Computed values

orthorhombic Si2GeO6 (C222, no. 21) by r2SCAN (remark: doubtful) => harmonic mean of the directional hole effective masses 2.993 mₑ
rhombohedral NaCrTe2 (R-3m, no. 166) by PBE => mass per unit volume 5.149 g/cm^3, mean distance to the closest neighbouring atom 2.890 Å, lattice constant a 4.077 Å, unit-cell parameter c 22.19 Å, ⟨d⟩ from the Te site to its 3 NNs 2.771 Å
CoNiSn2 (Pnnm) by PET-OMat-S (machine-learned potential) (remark: without LO-TO splitting) => highest Γ-point phonon frequency 241 1/cm
Ni (nickel) by PBE => atomic volume 11.0 A^3/atom [experiment: volume = 10.94 Å³/atom (diffraction)]
monoclinic PdRuCo4Pt2 (P2/m, no. 10) by PBEsol => formation energy 0.08 eV/atom
rhombohedral Bi2RuFeO6 (R3, no. 146) by PET-OMat-S (machine-learned potential) => atomic volume 13.2 A^3/atom
hexagonal NiCoCu2In2 (P-6m2, no. 187) by PBE => atomic volume 14.7 A^3/atom
orthorhombic ordered Sn0.5Ge0.5O2 (Cmmm, no. 65) by PET-OMat-S (machine-learned potential) (remark: without LO-TO splitting) => highest Γ-point phonon frequency 738 1/cm
tetragonal Cs2PbZnBr6 (P4/mmm, no. 123) by PET-OMat-S (machine-learned potential) (remark: without LO-TO splitting) => highest Γ-point phonon frequency 204 1/cm
monoclinic CdSnGe2O4 (Cm, no. 8) by rev-vdW-DF2 => lattice constant a 4.895 Å, lattice constant b 4.581 Å, unit-cell parameter c 10.59 Å, mass per unit volume 6.232 g/cm^3, mean distance to the closest neighbouring atom 1.985 Å, β (conventional cell) 98.82 deg
Bi2S3 (bismuth sulphide), two-dimensional crystal, strained -1% along both in-plane axes by r2SCAN => electron effective mass m* 0.16 mₑ
orthorhombic Re2AlB2 (Cmmm, no. 65) by PET-OMat-S (machine-learned potential) => formation energy -0.21 eV/atom
rock salt germanium(II) selenide by SCAN (remark: doubtful: it includes the strain energy of another functional's geometry) => formation energy -0.17 eV/atom [experiment: GeSe (Pnma): formation enthalpy = -50.3 kJ/mol (298.15 K, fluorine combustion calorimetry)]
WReSSe3, sheet, +1.5% biaxial strain in its plane by PBEsol => mean density of states in a window of roughly ±0.2 eV centred on E_F 0.451 states/eV per atom, energy relative to the unstrained structure 4.667 meV/atom, average in-plane stress (tensile positive) 1.676 N/m
GaTe (gallium monotelluride), two-dimensional crystal by MACE-MPA-0 (machine-learned potential) (remark: without LO-TO splitting) => highest Γ-point phonon frequency 239 1/cm
tetragonal CsNaHI (P4mm, no. 99) by LDA (remark: doubtful) => harmonic mean of the directional hole effective masses 1.942 mₑ